Calculated properties

CaIn2S3O [Cm] | PBEsol | average electron effective mass 0.25 m₀
CrB-type manganese monoboride | PBEsol+SOC | near-Fermi-level density of states (DOS, window half-width ≈ 0.2 eV) 0.541 states/eV per atom | maximum atom-resolved spin moment 1.839 μ_B | largest single-atom μ_orb (magnitude) 0.014 μ_B
BaRh2Sb [R-3m] | r2SCAN+rVV10 | near-Fermi-level density of states (DOS, window half-width ≈ 0.2 eV) 0.403 states/eV per atom | Fermi velocity averaged over the Fermi surface 4.362 10⁵ m/s
SnSi5 [P3m1], biaxially strained by +3% in the (0001) plane | PBEsol | mean atomic volume 23 Å3/atom
Sr3SbBr3 [Pm-3m] | DD-r2SCANH | calculated smallest direct gap 2.916 eV
SnSi3 [R3m] | HSE06 | calculated bandgap energy 0.7 eV
HgP2 [Pna21] | SOGGA (remark: doubtful) | one-third of the trace of the high-frequency dielectric tensor 13.42 | n_avg (long-wavelength limit, mean over directions) 3.663
Sr4Zn2SbAsBi2 [Cm] | TASK | calculated smallest direct gap 1.171 eV
Ti4WCu3 [P4/mmm] | EAM (force field) | bulk modulus B_0 134 GPa
Cu2CdTiSTe3 [Cm] | HSE06 | mean atomic volume 27 Å3/atom
HfZrPt2Se4Te4 [Cm] | vdW-DF-cx (remark: doubtful: it includes the strain energy of another functional's geometry) | excess enthalpy over a mechanical mixture of P3m1 HfPtSe2Te2 and P3m1 ZrPtSe2Te2 -0.033 meV atom⁻¹
Sr2AgAs [Fm-3m] | PET-MAD-S 1.6 (machine-learned potential) | mean atomic volume 28 Å3/atom
Ga7As4Sb3 [R3m], under an applied pressure of 2 GPa | MACE-MPA-0 (machine-learned potential) | mean atomic volume 25 Å3/atom
Pb2TeBr2 [R-3m], same cell size and shape as Pb2TeI2 | rVV10 (remark: without LO-TO splitting) | highest phonon wavenumber at q = 0 (without LO–TO splitting) 116 cm-1
M'-type yttrium tantalate, biaxially strained by -1% in the (010) plane | CHGNet 0.3.0 (machine-learned potential) | mean atomic volume 13 Å3/atom [experimental value: unstrained YTaO4 (P2/c): volume 12.25 Å³/atom (diffraction)]
AgAl3P2Te2 [P-4m2] | PET-MAD-S 1.6 (machine-learned potential) | mean atomic volume 25 Å3/atom